Calculated properties

formula & space group & system & method & remark & result & experiment \\
\hline
Ca4La4IrRu & I4/mmm & - & r2SCAN+SOC & doubtful: the cell and its end members may not have kept one structure & energy of mixing from Ca2La2Ru and Ca2La2Ir in the P4/mmm structure 5.121 meV/atom & - \\
CsPbIrH$_6$ & P3m1 & - & r2SCAN meta-GGA & - & density 6.335 g/cm³; mean distance to the nearest neighbour 1.898 Å; lattice constant a 5.155 Å; lattice constant c 6.131 Å; mean distance from the Cs site to its 9 nearest neighbours 3.031 Å & - \\
HfTiSe$_2$Te$_2$ & Pm & +1.5% biaxial strain in the (100) plane & rVV10 & - & density of states within about 0.2 eV of the Fermi level 0.369 states/eV per atom; energy relative to the unstrained cell 3.427 meV/atom; mean in-plane stress, positive in tension 1.417 GPa & - \\
HfNiCuIn & F-43m & -3% biaxial strain in the (001) plane & optB86b-vdW & - & density of states within about 0.2 eV of the Fermi level 0.429 states/eV per atom; mean Fermi velocity 4.135 10⁵ m/s; energy relative to the unstrained cell 11.93 meV/atom; mean in-plane stress, positive in tension -4.274 GPa & - \\
Au$_2$Cu$_3$In & P$\bar{6}$m2 & - & DFT (PBEsol) & - & resistivity times mean free path, ρλ (along c) 10.98 10⁻¹⁶ Ω m² & - \\
Na2ThBr6 & P-31m & - & DD-RSH-CAM & - & calculated band gap 6.96 eV & - \\
SrMgSSe & R3m & - & HSE06 hybrid DFT & - & calculated band gap 3.40 eV & - \\
Mg$_4$AsPN$_6$ & Cm & - & PET-OMAD-S (machine-learned potential) & - & shear modulus (Hill average) 73.49 GPa; Young's modulus (Hill average) 188.2 GPa; highest zone-centre vibration of the computed cell 952.1 cm⁻¹; energy of mixing from Mg2PN3 and Mg2AsN3 in the Cmc21 structure 8.683 meV/atom; Poisson's ratio (Hill average) 0.280; longitudinal speed of sound in a polycrystal 8.349 km/s & - \\
MnCo$_2$Pd & P4mm & at 6 GPa & r2SCAN+rVV10 & - & density of states within about 0.2 eV of the Fermi level 0.580 states/eV per atom; mean Fermi velocity 3.546 10⁵ m/s; spin polarisation near the Fermi level -52.39 %; largest spin moment on one atom 3.731 μB & - \\
Ba3CaH4N4 & I4mm & - & HSE06 hybrid DFT & - & calculated band gap 2.54 eV & - \\
rutile-type ZrO$_2$ & - & at 6 GPa & HSE06 hybrid DFT & - & calculated smallest direct gap 5.247 eV & ZrO2 (monoclinic, P21/c) at ambient pressure: smallest direct gap 5.3 eV (electron energy loss spectroscopy) \\
TiTa$_4$ & R$\bar{3}$m & -2.4% biaxial strain in the (0001) plane & HISS & without LO-TO splitting & top optical phonon 194 cm-1 & - \\
AlBN$_2$ & Pmc2$_1$ & - & HSE06+BSE & - & refractive index at 589 nm with excitons 2.276 & - \\
FH$_{2}$K$_{2}$Rb & I4/mmm, tetragonal & (001) biaxial strain, ε = -0.75% & HSE06+BSE & - & binding energy of the lowest direct exciton 1.227 eV; energy of the lowest bright exciton 3.737 eV; refractive index at 589 nm with excitons 1.814 & - \\
LiAuC2 & P-6m2 & - & DFT-LDA & - & energy of formation 0.35 eV/atom & - \\
MnRu$_2$As & Fm$\bar{3}$m & - & DFT (PBEsol) & - & energy of formation -0.10 eV/atom & - \\
LaZrAs & P4/nmm & - & HSEsol & - & bulk modulus 88 GPa & - \\
AgZn2GaSe4 & I-42m & +1.2% uniaxial strain along [110] & Hartree-Fock & - & lowest optical phonon at the zone centre (negative if imaginary) 56.72 cm⁻¹ & - \\
Hf$_2$AlSi$_2$ & Immm & - & r2SCAN meta-GGA & - & calculated band gap 0.00 eV & - \\
GaAl$_5$SbAs$_5$ & P3m1 & -1.5% biaxial strain in the (0001) plane & r2SCAN meta-GGA & - & calculated smallest direct gap 0.665 eV & - \\
ordered Sn$_{0.5}$Ge$_{1.5}$C & P3m1 & - & r2SCAN+D3(BJ) & doubtful: it includes the strain energy of another functional's geometry & energy of formation 0.61 eV/atom & - \\
TaGe & Cmcm & - & r2SCAN meta-GGA & doubtful & mean Fermi velocity 3.865 10⁵ m/s & - \\
ScCu4Au & F-43m & on the lattice of ScNi4Au & WC & - & density of states within about 0.2 eV of the Fermi level 0.563 states/eV per atom & - \\
CsBeBrCl2 & Cc & +2.4% uniaxial strain along [100], other dimensions held & DFT (PBEsol) & - & calculated band gap 5.04 eV & - \\
Cs$_3$K$_2$AgSb$_2$ & R$\bar{3}$m & -4.5% biaxial strain in the (0001) plane & HSE06 hybrid DFT & - & lattice constant a 6.013 Å; lattice constant c 30.20 Å; density 4.364 g/cm³; mean distance to the nearest neighbour 3.288 Å; shortest distance from K to its first shell of neighbours 3.565 Å; longest distance from K to its first shell of neighbours 3.806 Å & - \\
Ta$_2$WB$_2$ & P4/mbm & - & HISS+SOC & - & calculated band gap 0.00 eV & - \\
Al$_3$P$_2$Sb & I$\bar{4}$m2 & +1% biaxial strain in the (001) plane & PET-OMat-S (machine-learned potential) & - & volume 23.9 Å³/atom & - \\
RuCo$_2$Ga & Fm$\bar{3}$m & on the lattice of FeCo2Ga & TPSS & - & density of states within about 0.2 eV of the Fermi level 0.655 states/eV per atom; mean Fermi velocity 3.544 10⁵ m/s; spin polarisation near the Fermi level -19.24 %; largest spin moment on one atom 1.434 μB & - \\
ScCd$_2$ & P6/mmm & - & PET-MAD-S 1.6 (machine-learned potential) & - & shear modulus (Hill average) 34.07 GPa; Young's modulus (Hill average) 87.16 GPa; elastic constant C11 137.1 GPa; elastic constant C12 49.96 GPa; elastic constant C13 35.05 GPa; elastic constant C33 92.65 GPa & - \\
α-LiGaO2 & R-3m & - & r2SCAN meta-GGA & - & volume 8.8 Å³/atom & LiGaO2 (Pna21): volume 10.75 Å³/atom (diffraction) \\
Cd$_3$Hg$_2$S$_4$Te & Imm2 & - & DFT (PBEsol) & - & lowest optical phonon at the zone centre (negative if imaginary) 17.77 cm⁻¹ & - \\
Ti3Au2NiGaAl2 & Amm2 & - & HSE06 hybrid DFT & - & energy of formation -0.53 eV/atom & - \\